L12 PdCu3, biaxial ε∥ = -2%, (001) plane by PET-OMat-S (machine-learned potential) => cell volume per atom 12.6 Å³ per atom; vs expt.: unstrained PdCu3 (Pm-3m): volume = 12.56 Å³/atom (diffraction)
tetragonal YB4 in P4/mbm by r2SCAN => average DOS within approximately ±0.4 eV of the Fermi level 0.105 states/eV per atom
hexagonal CaMg9Co2 in P6/mmm by rSCAN => calculated E_gap 0.00 eV
chalcopyrite ZnGeP2 in I-42d, +1.5% uniaxial strain along [001], other dimensions held by r2SCAN+D3(BJ) => average electron effective mass 0.36 m_e
ordered SnS0.5Se0.5, 2D slab by PBEsol => ionization potential 4.33 eV
tetragonal YPt2InP in P4/nmm, under an applied pressure of 5 GPa by PBE => average DOS within approximately ±0.2 eV of the Fermi level 0.595 states/eV per atom
tetragonal Cu3Al3N2F6 in P-4m2, under an applied pressure of 8 GPa by PET-MAD-S 1.6 (machine-learned potential) => cell volume per atom 9.7 Å³ per atom
tetragonal MnCoPt in I4mm by PBEsol => magnetic moment 0.00 Bohr magnetons per atom
hexagonal Ta2NbN3 in P-6m2 by PBE => formation energy from the elements -1.15 eV/atom
monoclinic Sc4In3N7 in C2/m, uniaxial [010] strain of +2%, laterally clamped by optB88-vdW => directional harmonic mean hole mass ⟨1/mh*⟩⁻¹ 0.454 m_e
Ce3HfO8 in P4/mmm, at 1.5 GPa by PBE (remark: doubtful) => average electron effective mass 7.33 m_e
AuFeOTe in Cmme, -2.25% biaxial strain in the (001) plane by PBE => largest single-site spin moment (m_max) 3.075 Bohr magnetons, energy relative to the unstrained structure 10.97 meV per atom, mean in-plane normal stress in the tension-positive convention -4.212 GPa
cubic BaFeO3 in Pm-3m, spins ferromagnetic by PBE => average DOS within approximately ±0.4 eV of the Fermi level 0.263 states/eV per atom, near-EF spin polarization -19.11 %, largest single-site spin moment (m_max) 2.938 Bohr magnetons
vacancy-ordered double perovskite Cs2PtBr6 by optB88-vdW => calculated E_gap 1.00 eV; vs expt.: optical gap = 1.88 eV (powder)
tetragonal ordered GaP0.2As0.8 in I-4, biaxial ε∥ = +1.5%, (001) plane by PBE0 => calculated E_gap 1.67 eV; vs expt.: GaP0.2As0.8 (alloy, F-43m): band gap = 1.67 eV (polycrystal, 1e+17 carriers per cm³, 300 K, direct, electroreflectance)
cementite (Fe3C) in Pnma, +2% uniaxial strain along [001] by RPBE => average DOS within approximately ±0.4 eV of the Fermi level 0.827 states/eV per atom, near-EF spin polarization -27.77 %, largest single-site spin moment (m_max) 2.025 Bohr magnetons
hexagonal LiPbSi in P63/mmc by MACE-MPA-0 (machine-learned potential) => lowest optical phonon frequency at Γ (imaginary shown as negative) 35.83 cm⁻¹
AlB2-type NbB2 by r2SCAN => unit-cell parameter a 3.101 angstrom, lattice parameter c 3.323 angstrom, calculated density 6.871 g/cm³, mean NN distance 2.008 angstrom; vs expt.: a = 3.086, c = 3.306 Å (AlB2 type, X-ray diffraction), density = 6.8 g/cm³ (hexagonal, 298 K)
SnZnSe2, sheet by PBEsol+D3(BJ) (remark: doubtful) => electron affinity χ 4.09 eV
trigonal CdHg3Zn2O6 in P3m1 by PBEsol => formation energy from the elements -0.73 eV/atom
cubic TiCd in Pm-3m by PBEsol => formation energy from the elements 0.05 eV/atom
FePd3 in Pmmm by PET-OMat-S (machine-learned potential) => bulk modulus 133 GPa; vs expt.: FePd3 (atomically ordered cubic (Cu3Au type), Pm-3m): bulk modulus = 183 GPa (high-pressure powder neutron diffraction)
monoclinic Ag2NiSiO4 in Pc by r2SCAN => magnetic moment 0.25 Bohr magnetons per atom
monoclinic Ga5AlN6 in Cm, -1.2% [010] uniaxial strain by PBE => unit-cell parameter a 11.83 angstrom, b-axis lattice constant 3.165 angstrom, lattice parameter c 7.632 angstrom, calculated density 5.533 g/cm³, mean NN distance 1.941 angstrom, minimum distance from N to its nearest neighbors 1.904 angstrom
sinoite (Si2N2O), -1% [100] uniaxial strain by PET-MAD-S 1.6 (machine-learned potential) => energy relative to the unstrained structure 1.048 meV per atom, longitudinal stress in uniaxial tension (+) or compression (−) -2.797 GPa
orthorhombic TaNbAsP in Imm2 by PBE => cell volume per atom 16.8 Å³ per atom
cubic Ba2PbTiO6 in Fm-3m by r2SCAN+rVV10 (remark: doubtful) => directional harmonic mean hole mass ⟨1/mh*⟩⁻¹ 1.212 m_e
L10 MnPd by r2SCAN (remark: not the ground state) => magnetic moment 2.29 Bohr magnetons per atom
orthorhombic SnGeSi2O8 in Imm2 by WC => calculated E_gap 2.54 eV
tetragonal PtCdC2 in P4/nmm, under an applied pressure of 15 GPa by PBE => calculated E_gap 0.00 eV
Sn2STe in Cm, -3% uniaxial strain along [100] by PET-MAD-S 1.6 (machine-learned potential) => cell volume per atom 28.8 Å³ per atom
tetragonal Pb3HfZr2O9 in P4/mmm by PBE => cell volume per atom 14.6 Å³ per atom